DFT results

| compound | space group | case | functional | remark | result | experiment |
|---|---|---|---|---|---|---|
| Lu3GaO6 (lutetium gallium oxide) | R3, #146 | - | DFT-PBE | - | ρ_calc 9.061 g/cm^3; average nearest-neighbor distance ⟨dNN⟩ 2.093 Å; unit cell dimension a 5.494 Å; unit-cell edge length c 14.53 Å; average nearest-neighbor distance at the 6-coordinate Lu site 2.231 Å | - |
| Ga2GeSiO7 | Cm, #8 | - | DFT-PBE | - | formation enthalpy -1.97 eV per atom | - |
| Mg2ZrGeO6 | R3, #146 | - | MACE-MPA-0 (machine-learned potential) | without LO-TO splitting | highest phonon wavenumber at q = 0 (without LO–TO splitting) 657 cm⁻¹ | - |
| In7AlP8 (indium aluminum phosphide) | P-42m, #111 | - | SCAN | - | calculated VBM–CBM gap 1.25 eV | - |
| intermetallic LaNiLi | P-62m, #189 | - | DFT (LDA) | - | electronic density of states near the Fermi level (within about 0.2 eV) 0.630 states/eV per atom | - |
| In3GaTe2Se2 | P3m1 | -1.2% biaxial strain in the (0001) plane | PBE+D3(BJ) | - | atomic volume 30.5 A^3/atom | - |
| Fe3CoB4 (iron cobalt boride) | Pm, #6 | uniaxially strained by -1.2% along [010] | DFT-PBEsol | - | longest center-to-vertex distance in the B coordination polyhedron 1.793 Å; strain averaged over the two transverse directions 0.463 % | - |
| Sc2GaAlO6 | P-6m2 | - | DFT-PBEsol | - | unit cell dimension a 3.257 Å; unit-cell edge length c 11.62 Å; ρ_calc 4.397 g/cm^3; average nearest-neighbor distance ⟨dNN⟩ 1.939 Å; smallest first-neighbour distance of aluminum 1.856 Å; longest center-to-vertex distance in the Al coordination polyhedron 1.880 Å | - |
| Y2InAs3 | P-6m2 | on the lattice of Y2GaAs3 | DFT-PBEsol | - | electronic density of states near the Fermi level (within about 0.2 eV) 0.208 states/eV per atom | - |
| Hf4WC5 (hafnium tungsten carbide) | R-3m, #166 | under uniaxial strain of +2.4% in the [0001] direction, other dimensions fixed | DFT-PBE | - | electronic density of states near the Fermi level (within about 0.2 eV) 0.188 states/eV per atom; strain energy per atom 11.00 meV/atom; uniaxial stress (+ tensile, − compressive) 12.29 GPa | - |
| zirconium(III) chloride | P63/mcm, #193 | - | PBE+D3(BJ) | - | atomic volume 26.1 A^3/atom | ZrCl3 (C2/m): volume 40.84 Å³/atom (diffraction) |
| Ta2Nb3P5 (tantalum niobium phosphide) | C2/m, #12 | - | DFT (r2SCAN) | - | atomic volume 16.3 A^3/atom | - |